First-principles data

At the r2SCAN meta-GGA level, a sheet of Sn2GeTe2Se4 (remark: doubtful: it includes the strain energy of another functional's geometry) shows a formation energy of -0.20 eV per atom.
According to MACE-MPA-0+D3(BJ) (machine-learned potential), the (110) facet of NbP (I4$_1$md) (3.5 Å slab) has a surface energy of 2.51 J/m².
At the DFT (PBE) level, As substituting for P in LiFeP (P4/nmm) (1 in 8) shows a density of states within about 0.4 eV of the Fermi level of 0.531 states/eV per atom.
At the DFT-LDA level, a slab cut parallel to the (100) plane of CoB (thickness ≈ 8 Å, Ni substituted for the outermost Co) shows a density of states within about 0.2 eV of the Fermi level of 0.433 states/eV per atom.
According to DFT (PBEsol), Cr substituting for W in tetragonal WSi2 (I4/mmm) (1 in 9) has a density of states within about 0.4 eV of the Fermi level of 0.143 states/eV per atom.
At the HSE06 hybrid DFT level, a neutral Pt-on-Ti antisite ($\mathrm{Pt_{Ti}}$) in ZrTiPt$_2$Sn$_2$ (R3m) (supercell of 24 atoms) shows a computed widest gap near the Fermi level of 0.720 eV and a computed gap between filled and empty levels of 0.080 eV.
According to DFT (PBE), akimotoite (MgSiO3) (R-3) has a volume of 9.0 Å³ per atom. Experiment gives it a volume of 8.75 Å³/atom (diffraction).
According to DFT (PBEsol), P at the N position ($\mathrm{P_{N}}$) in Ti$_2$NbCN$_2$ (Immm) (25% P doping) has a density of states within about 0.4 eV of the Fermi level of 0.327 states/eV per atom.
At the r²SCAN+D3(BJ) level, GeSe$_2$ (C2/c) shows a volume of 29.1 Å³ per atom.
According to DFT (PBEsol), Re at the Mo position ($\mathrm{Re_{Mo}}$) (next to 4 Mo and 4 W) in W$_5$Mo$_3$ (C2/m) (11.1% Re doping) has a density of states within about 0.4 eV of the Fermi level of 0.564 states/eV per atom.
According to DFT (PBEsol), cubic ZnIn2S4 (Fd-3m) has a formation energy of -0.67 eV per atom.
According to DFT-LDA, a 2D slab of TiCrCl$_6$ (C2) (1 monolayer) has a work function of 5.43 eV.
At the PBE0@PBE level, the (001) facet of cubic RuTe$_2$ (12.9 Å slab) shows a computed smallest direct gap of 1.557 eV.
At the DFT-LDA level, the neutral H interstitial ($\mathrm{H_{i}}$) in Pt (Fm$\bar{3}$m) (supercell of 27 atoms) shows a density of states within about 0.4 eV of the Fermi level of 1.480 states/eV per atom.
At the DFT (PBE) level, the (001) facet of fcc Ni (8.8 Å slab) shows a magnetic moment of 0.69 μB per atom.
According to DFT (PBE), Al$_2$PAs (R$\bar{3}$m) has a lowest optical phonon at the zone centre (negative if imaginary) of 130.2 cm⁻¹.
According to HSE03, ZrTiO$_4$ (I$\bar{4}$m2) has a computed smallest direct gap of 3.809 eV. In experiments on ZrTiO4 (alloy, Pbcn), the band gap is 3.65 eV (diffuse reflectance at room temperature).
According to r²SCAN+rVV10, the (001) facet of CaAg (Cmcm) (7.0 Å slab) has a density of states within about 0.2 eV of the Fermi level of 0.519 states/eV per atom.
According to DFT (PBE), Cd at the Cu position ($\mathrm{Cd_{Cu}}$) in AgCuS (Pnma) (25% Cd doping) has a mean distance from the doped site to its 3 nearest neighbours of 2.591 Å and a change in volume per atom of 9.035 %.
At the PET-OMat-S (machine-learned potential) level, the (11$\bar{2}$0) facet of InGaAsSb (R3m) (6.6 Å slab) shows a surface energy of 0.34 J/m².
At the rVV10 level, a 2D slab of SnPb$_3$O$_4$ (I4mm) (3-layer) shows a cleavage energy of 0.55 J/m².
At the DFT (PBEsol) level, AlIn$_3$PAs$_3$ (Amm2) shows a formation energy of -0.25 eV per atom.
At the r²SCAN+D3(BJ)-ATM level, the (100) facet of TiVO$_4$ (Cmmm) (12.8 Å slab) shows an electron affinity of 5.88 eV.
At the DFT (PBE) level, 4H-SiC (-1% biaxial strain in the (0001) plane) shows a lattice constant a of 3.063 Å and a lattice constant c of 10.15 Å. In the lab, unstrained SiC (4H, P63mc) shows a = 3.08 Å (may contain about 1 at% Al, X-ray diffraction).
At the PET-OMat-S (machine-learned potential) level, NiPt$_2$Fe$_3$ (C2/m) shows a shear modulus (Hill average) of 74.43 GPa, a Young's modulus (Hill average) of 196.0 GPa, a highest zone-centre vibration of the computed cell of 244.0 cm⁻¹, an energy of mixing from NiFe and PtFe in the R-3m structure of -9.623 meV/atom, a Poisson's ratio (Hill average) of 0.316 and a longitudinal speed of sound in a polycrystal of 4.627 km/s.
According to optB86b-vdW, the (001) surface of WMo2Si6 (C222) (13.2 Å film) has a work function of 4.39 eV.
At the DFT (PBEsol) level, FeB-type TiSi shows a volume of 14.5 Å³ per atom.
According to DFT-LDA, Ni at the Co position ($\mathrm{Ni_{Co}}$) in TiNbCo$_4$ (F$\bar{4}$3m) (1/16 substitution) has a lattice constant a of 6.540 Å, a mean distance from the doped site to its 6 nearest neighbours of 2.321 Å and a change in volume per atom of 0.166 %.
At the DFT (PBEsol) level, the (0001) facet of β-Ge$_3$N$_4$ (P6$_3$/m) (6.2 Å slab) shows a surface energy of 2.08 J/m².
According to DFT (PBEsol), Ga substituting for Sb in TiSb2 (I4/mcm) (1 in 16) has a density of states within about 0.4 eV of the Fermi level of 0.463 states/eV per atom.
According to MACE-MPA-0 (machine-learned potential), In$_3$GaScAlN$_6$ (Cm) has a transverse speed of sound in a polycrystal of 3.178 km/s and an elastic Debye temperature of 437.8 K.
According to DFT-LDA, the (001) facet of PbGeO$_3$ (C2/m) (6.7 Å slab) has an ionization energy of 6.09 eV.